DFT results

With EAM (force field), we obtain for the Ni-Fe compound NiFe9 [P-6m2, No. 187] a lowest optical phonon at the zone centre (negative if imaginary) of 29.75 cm⁻¹. With PET-OMat-S (machine-learned potential), we obtain for LiPd2FeO4 [C2/m] a lowest optical phonon at the zone centre (negative if imaginary) of 103.2 cm⁻¹. With DFT-PBE, we obtain for ZrGeO4 [Pmmm] a lowest optical phonon at the zone centre (negative if imaginary) of 39.09 cm⁻¹. Calculations on ordered Ge0.125Si0.875 [Pm, No. 6] (shear strain of +1.5% between the [010] and [100] directions) with GFN1-xTB (tight binding) yield a lowest optical phonon at the zone centre (negative if imaginary) of 73.92 cm⁻¹. With MACE-MPA-0 (machine-learned potential), we obtain for AlHf3C2 MAX phase a lowest optical phonon at the zone centre (negative if imaginary) of 40.27 cm⁻¹. Calculations on alpha-quartz SiO2 [P3221] (-1% biaxial strain in the (0001) plane) with BKS (force field) yield a lowest optical phonon at the zone centre (negative if imaginary) of 174.1 cm⁻¹. Calculations on Mg2ZrTiO6 [P4/mmm] with SevenNet-l3i5 (machine-learned potential) yield a lowest optical phonon at the zone centre (negative if imaginary) of -307.1 cm⁻¹. Calculations on wurtzite indium phosphide [P6_3mc, No. 186] with SevenNet-l3i5 (machine-learned potential) yield a lowest optical phonon at the zone centre (negative if imaginary) of 69.70 cm⁻¹. With SevenNet-l3i5 (machine-learned potential), we obtain for IrRuGeSi [P4mm, No. 99] (+0.5% (001) biaxial strain) a lowest optical phonon at the zone centre (negative if imaginary) of -36.92 cm⁻¹. Calculations on Ga3PAsSb [Cm] with PET-OMat-S (machine-learned potential) yield a lowest optical phonon at the zone centre (negative if imaginary) of 39.28 cm⁻¹. Calculations on CoNi2Cu [C2/m] with PET-OMat-S (machine-learned potential) yield a lowest optical phonon at the zone centre (negative if imaginary) of 133.1 cm⁻¹. With SevenNet-0+D3(BJ) (machine-learned potential), we obtain for potassium lanthanum titanium oxide (KLaTi2O6) [Amm2, No. 38] a lowest optical phonon at the zone centre (negative if imaginary) of 53.26 cm⁻¹. Calculations on CsKMnH6 [F-43m] with PET-OMat-S+D3(BJ) (machine-learned potential) yield a lowest optical phonon at the zone centre (negative if imaginary) of 76.09 cm⁻¹. Calculations on a 2D sheet of ordered Hf0.4Zr0.6S2 (under an in-plane biaxial strain of +1.2%) with DFT (r2SCAN) yield a lowest optical phonon at the zone centre (negative if imaginary) of 29.52 cm⁻¹. With SevenNet-0 (machine-learned potential), we obtain for sodium copper oxide (NaCuO) [F-43m, No. 216] a lowest optical phonon at the zone centre (negative if imaginary) of -72.47 cm⁻¹. Calculations on hexagonal delafossite CuScO2 with DFT-PBE yield a lowest optical phonon at the zone centre (negative if imaginary) of 52.78 cm⁻¹, a mean electronic relative permittivity of 5.860, a long-wavelength refractive index (mean over directions) of 2.421 and a birefringence (extraordinary less ordinary index) of -0.152. Calculations on SrHgBr3 [R3c] with PET-MAD-S 1.6 (machine-learned potential) yield a lowest optical phonon at the zone centre (negative if imaginary) of -88.37 cm⁻¹. With PET-MAD-S 1.6 (machine-learned potential), we obtain for the Cd-Au compound Cd2Au [I4/mcm, No. 140] a lowest optical phonon at the zone centre (negative if imaginary) of 48.75 cm⁻¹. Calculations on AgSrSF [P4/nmm, No. 129] (uniaxial strain ε = -3.6% along [001]) with DFT-PBEsol yield a lowest optical phonon at the zone centre (negative if imaginary) of 47.32 cm⁻¹. Calculations on ordered PtGe0.125Si0.875 [Pm, No. 6] with PET-OMat-S (machine-learned potential) yield a lowest optical phonon at the zone centre (negative if imaginary) of -33.57 cm⁻¹. With MACE-MPA-0 (machine-learned potential), we obtain for K2SbNbO6 [Fm-3m, No. 225] a lowest optical phonon at the zone centre (negative if imaginary) of 138.3 cm⁻¹. With PET-OMat-S (machine-learned potential), we obtain for Ti4RhAl7 [Pmmm] a lowest optical phonon at the zone centre (negative if imaginary) of 91.53 cm⁻¹. Calculations on a sheet of YLuCl6 (+1.5% biaxial strain in its plane) with PET-OMat-S (machine-learned potential) yield a lowest optical phonon at the zone centre (negative if imaginary) of 54.35 cm⁻¹. With PET-OMAD-S (machine-learned potential), we obtain for silicon carbide [Amm2, No. 38] a lowest optical phonon at the zone centre (negative if imaginary) of 186.0 cm⁻¹. With PET-OMat-S (machine-learned potential), we obtain for Si3C2Ge [Pm] a lowest optical phonon at the zone centre (negative if imaginary) of 87.54 cm⁻¹. With GFN1-xTB (tight binding), we obtain for a 2D sheet of platinum diselenide (under an in-plane biaxial strain of +3%) a lowest optical phonon at the zone centre (negative if imaginary) of 145.4 cm⁻¹. Calculations on ordered W0.5Mo0.5S1.5Te0.5 [P2_1/m, No. 11] with rVV10 yield a lowest optical phonon at the zone centre (negative if imaginary) of 21.12 cm⁻¹. With DFT-PBEsol, we obtain for corundum-type In2O3 [R-3c] (-2.4% biaxial strain in the (0001) plane, other dimensions held) a lowest optical phonon at the zone centre (negative if imaginary) of 126.4 cm⁻¹, a mean electronic relative permittivity of 4.772 and a long-wavelength refractive index (mean over directions) of 2.185. As measured, unstrained In2O3 (Ia-3) has an electronic permittivity of 4.08 (single crystal) and a refractive index of 2.093 (at 589.3 nm, minimum-deviation prism). With GFN1-xTB (tight binding), we obtain for 413 MAX phase AlTi4N3 a lowest optical phonon at the zone centre (negative if imaginary) of 57.38 cm⁻¹. With PBEsol+D3(BJ), we obtain for ordered Hg0.5Zn0.5Se [R3m, No. 160] (+2% (0001) biaxial strain) a lowest optical phonon at the zone centre (negative if imaginary) of 21.77 cm⁻¹. With PET-MAD-S 1.6 (machine-learned potential), we obtain for HgTlTe [Pnma] (remark: doubtful: it relaxed to a cell whose proportions differ from the given one's by over 8%) a lowest optical phonon at the zone centre (negative if imaginary) of -88.40 cm⁻¹. With PET-OMat-S (machine-learned potential), we obtain for ordered W0.5Mo0.5Co3 [P-6m2, No. 187] a lowest optical phonon at the zone centre (negative if imaginary) of 119.4 cm⁻¹.